With PBE+D3(BJ), we obtain for MoReS₃Se (#25) (shear strain of +2.4% between the [001] and [100] directions) a calculated band gap of 0.00 eV.

Calculations on InGaPAs (#6) (+3% isotropic strain within the (100) plane) with HSE06@PBE (remark: doubtful: the gap is so narrow that the bands may be crossed or inverted) yield a calculated band gap of 0.06 eV.

Calculations on Sc₃Al₂N₅ (#166) (-3% isotropic strain within the (0001) plane) with PBE yield a calculated band gap of 0.44 eV.

With LDA, we obtain for YScAl₂N₄ (#25) (uniaxial strain ε = -4.5% along [100]) a calculated band gap of 0.55 eV.

With PBE, we obtain for Sr₂HfZrO₆ (#38) a calculated band gap of 3.67 eV.

Calculations on MoHfP₂ (#164) with PBE+SOC yield a calculated band gap of 0.00 eV.

Calculations on BaSrZr2O6 (R3m) with HSEsol yield a calculated band gap of 4.69 eV.

Calculations on sodium lutetium sulfide (#166) with LDA yield a calculated band gap of 2.01 eV.

With rev-vdW-DF2, we obtain for silver aluminum telluride (#38) (P = 0.5 GPa) a calculated band gap of 0.00 eV. When AgAlTe2 (I-42d) at ambient pressure is measured, the band gap is 2.27 eV.

With r²SCAN, we obtain for Sn₃C₂Ge (#186) (-2.25% isotropic strain within the (0001) plane) a calculated band gap of 0.00 eV.

Calculations on wurtzite gallium nitride with GW (G0W0@PBE) yield a calculated band gap of 2.62 eV. Experiment gives it a band gap of 3.4 eV (hexagonal).

Calculations on Y2O3 (P42/mcm) with HSEsol yield a calculated band gap of 1.77 eV. As measured, Y2O3 (Ia-3) has a band gap of 5.6 eV (approximate value).

Calculations on alpha-cristobalite SiO2 (P41212) (+2% uniaxial strain along [110], other dimensions held) with HSE06@PBE yield a calculated band gap of 7.35 eV. Measurements on unstrained SiO2 (phase not stated) find a band gap of 8.95 eV.

With HSE06, we obtain for Ge₅C₃ (#38) (P = 10 GPa) a calculated band gap of 0.00 eV.

Calculations on ZrHfSi2 (Pm) with rSCAN yield a calculated band gap of 0.00 eV.

Calculations on Si₃Sn (#115) with HSE06@PBE yield a calculated band gap of 0.77 eV.

With LDA, we obtain for In3Sb (Pmm2) a calculated band gap of 0.00 eV.

Calculations on Zn₂SeTe (#156) with PBE yield a calculated band gap of 0.44 eV. Measurements on ZnSe0.5Te0.5 (alloy, F-43m) find a band gap of 2.12 eV.

With HSE06@PBE, we obtain for MgZnTe₂ (#156) a calculated band gap of 2.27 eV.

Calculations on Mg₅ZnO₆ (#157) (shear strain of +2.25% between the [112̄0] and [0001] directions) with PBEsol yield a calculated band gap of 2.78 eV.

With HSE06@PBE, we obtain for ferroelectric LiNbO3 (R3c) a calculated band gap of 5.45 eV. As measured, LiNbO3 (R3c) has an optical gap of 3.7 eV (single crystal).

With rev-vdW-DF2, we obtain for CrSBr (Pmmn) (at 2 GPa) a calculated band gap of 0.19 eV. As measured, CrSBr (Pmmn) at ambient pressure has an optical gap of 1.37 eV (20 K, exciton resonance from polarised reflectance).

Calculations on MgNi4S6 (R-3) with SCAN yield a calculated band gap of 0.00 eV.

With HSE06, we obtain for rock salt sodium hydride (+2% isotropic strain within the (001) plane) a calculated band gap of 4.74 eV.